Simulation summary

With r2SCAN, we obtain for Ba₅Ir₂O₁₂ (barium iridium oxide) [#166] a maximum atomic magnetic moment μ_max of 0.72 Bohr magnetons, a volume magnetization μ0M of 0.00 T and an energy advantage of parallel spin alignment over the best alternative arrangement of -8 meV per magnetic atom.
Calculations on Cd1 Cu5 H4 O24 Si8 [#1] with r2SCAN+U+rVV10 (remark: the magnetic order is undecided) yield a maximum atomic magnetic moment μ_max of 0.75 Bohr magnetons, a volume magnetization μ0M of 0.03 T and an energy advantage of parallel spin alignment over the best alternative arrangement of -5 meV per magnetic atom.
Calculations on TaNiB₂ (tantalum nickel boride) [#141] with r2SCAN (remark: the magnetic order is undecided) yield a maximum atomic magnetic moment μ_max of 0.45 Bohr magnetons, a volume magnetization μ0M of 0.00 T, a magnitude of the spin polarization at the Fermi level of 0.00 % and an energy advantage of parallel spin alignment over the best alternative arrangement of -1 meV per magnetic atom.
With r2SCAN, we obtain for Mn₂FeRh₄Sb (manganese iron rhodium antimonide) [#123] a maximum atomic magnetic moment μ_max of 4.11 Bohr magnetons, a volume magnetization μ0M of 0.47 T, a magnitude of the spin polarization at the Fermi level of 8 % and an energy advantage of parallel spin alignment over the best alternative arrangement of -8 meV per magnetic atom.
With r2SCAN+U, we obtain for Cs₃Mo₂O₈ (cesium molybdenum oxide) [#12] (remark: the magnetic order is undecided) a maximum atomic magnetic moment μ_max of 0.42 Bohr magnetons, a volume magnetization μ0M of 0.04 T and an energy advantage of parallel spin alignment over the best alternative arrangement of 0.0 meV per magnetic atom.
Calculations on MnCo2Ir7 [Pm] with r2SCAN yield a maximum atomic magnetic moment μ_max of 3.62 Bohr magnetons, a volume magnetization μ0M of 0.11 T, a magnitude of the spin polarization at the Fermi level of 13 % and an energy advantage of parallel spin alignment over the best alternative arrangement of -75 meV per magnetic atom.
With r2SCAN+U, we obtain for Ti2VO6 [P42/mnm] a maximum atomic magnetic moment μ_max of 0.81 Bohr magnetons, a volume magnetization μ0M of 0.00 T and an energy advantage of parallel spin alignment over the best alternative arrangement of -2 meV per magnetic atom.
With r2SCAN+U, we obtain for Ba1 Co1 O6 Sr1 U1 [#2] a maximum atomic magnetic moment μ_max of 2.61 Bohr magnetons, a volume magnetization μ0M of 0.00 T and an energy advantage of parallel spin alignment over the best alternative arrangement of -1 meV per magnetic atom.
With r2SCAN, we obtain for the Fe-In compound FeIn₂ [#123] a maximum atomic magnetic moment μ_max of 2.74 Bohr magnetons, a volume magnetization μ0M of 0.00 T, a magnitude of the spin polarization at the Fermi level of 0.00 % and an energy advantage of parallel spin alignment over the best alternative arrangement of -65.1 meV per magnetic atom.
With r2SCAN, we obtain for Mg₃VS₄ (magnesium vanadium sulfide) [#65] a maximum atomic magnetic moment μ_max of 2.43 Bohr magnetons, a volume magnetization μ0M of 0.00 T and an energy advantage of parallel spin alignment over the best alternative arrangement of -55 meV per magnetic atom.
Calculations on manganese monoarsenide [#194] with r2SCAN yield a maximum atomic magnetic moment μ_max of 3.96 Bohr magnetons, a volume magnetization μ0M of 1.29 T, a magnitude of the spin polarization at the Fermi level of 49 % and an energy advantage of parallel spin alignment over the best alternative arrangement of 43 meV per magnetic atom. In experiments on MnAs (NiAs type, P63/mmc), the ordered moment is 3.5 μB (powder, for Mn, 130 K, magnetic form factor extrapolated to zero scattering vector, neutron diffraction). In experiments on MnAs (hexagonal, P63/mmc), the saturation magnetisation is 0.842 T.
With r2SCAN, we obtain for ordered TaCo₂Ga₀.₇₅Al₀.₂₅ [#221] a maximum atomic magnetic moment μ_max of 1.16 Bohr magnetons, a volume magnetization μ0M of 0.45 T, a magnitude of the spin polarization at the Fermi level of 100 % and an energy advantage of parallel spin alignment over the best alternative arrangement of 131 meV per magnetic atom.
With r2SCAN+U, we obtain for KCu3Ni3Sc(P2O7)4 [P2] (remark: the magnetic order is undecided) a maximum atomic magnetic moment μ_max of 1.74 Bohr magnetons, a volume magnetization μ0M of 0.02 T and an energy advantage of parallel spin alignment over the best alternative arrangement of -5 meV per magnetic atom.
Calculations on MgCr₃Se₄ (magnesium chromium selenide) [#139] with r2SCAN (remark: the magnetic order is undecided) yield a maximum atomic magnetic moment μ_max of 3.68 Bohr magnetons, a volume magnetization μ0M of 0.32 T, a magnitude of the spin polarization at the Fermi level of 35 % and an energy advantage of parallel spin alignment over the best alternative arrangement of -4 meV per magnetic atom.
Calculations on Ba₆In₂O (barium indium oxide) [#12] with r2SCAN+rVV10 (remark: the magnetic order is undecided) yield a maximum atomic magnetic moment μ_max of 0.03 Bohr magnetons, a volume magnetization μ0M of 0.03 T and a magnitude of the spin polarization at the Fermi level of 4 %.
With r2SCAN+U, we obtain for CuNiMnO₄ (copper nickel manganese oxide) [#91] a maximum atomic magnetic moment μ_max of 2.71 Bohr magnetons, a volume magnetization μ0M of 0.66 T and an energy advantage of parallel spin alignment over the best alternative arrangement of 16 meV per magnetic atom.
With HSE06, we obtain for CsGdO₂ (cesium gadolinium oxide) [#194] a maximum atomic magnetic moment μ_max of 6.89 Bohr magnetons, a volume magnetization μ0M of 0.00 T and an energy advantage of parallel spin alignment over the best alternative arrangement of -2 meV per magnetic atom.
Calculations on LiCrF₆ (lithium chromium fluoride) [#148] with r2SCAN+U (remark: the magnetic order is undecided) yield a maximum atomic magnetic moment μ_max of 0.87 Bohr magnetons, a volume magnetization μ0M of 0.13 T and an energy advantage of parallel spin alignment over the best alternative arrangement of 1 meV per magnetic atom.
With r2SCAN+rVV10, we obtain for Hg7 Mg8 Rh1 S8 Se8 [#160] a maximum atomic magnetic moment μ_max of 1.54 Bohr magnetons, a volume magnetization μ0M of 0.00 T and an energy advantage of parallel spin alignment over the best alternative arrangement of -60 meV per magnetic atom.
Calculations on ferrous thiocyanate [#12] with r2SCAN+rVV10 yield a maximum atomic magnetic moment μ_max of 3.22 Bohr magnetons, a volume magnetization μ0M of 0.00 T and an energy advantage of parallel spin alignment over the best alternative arrangement of -15 meV per magnetic atom. When it is measured, the ordered moment is 4.95 μB (for Fe, 10 K, neutron powder diffraction).
With r2SCAN, we obtain for Ag3(SO4)4 [P-1] a maximum atomic magnetic moment μ_max of 0.47 Bohr magnetons, a volume magnetization μ0M of 0.00 T and an energy advantage of parallel spin alignment over the best alternative arrangement of -4 meV per magnetic atom.
With r2SCAN+U, we obtain for nickel(II) metavanadate [#12] (remark: the magnetic order is undecided) a maximum atomic magnetic moment μ_max of 1.69 Bohr magnetons, a volume magnetization μ0M of 0.20 T and an energy advantage of parallel spin alignment over the best alternative arrangement of 0.0 meV per magnetic atom.
With r2SCAN, we obtain for FeNiP (iron nickel phosphide) [#189] a maximum atomic magnetic moment μ_max of 2.63 Bohr magnetons, a volume magnetization μ0M of 0.00 T, a magnitude of the spin polarization at the Fermi level of 0.00 % and an energy advantage of parallel spin alignment over the best alternative arrangement of -65 meV per magnetic atom.
With r2SCAN+U, we obtain for vanadium(IV) oxide [#12] (remark: the magnetic order is undecided) a maximum atomic magnetic moment μ_max of 1.45 Bohr magnetons, a volume magnetization μ0M of 0.32 T and an energy advantage of parallel spin alignment over the best alternative arrangement of 0.0 meV per magnetic atom.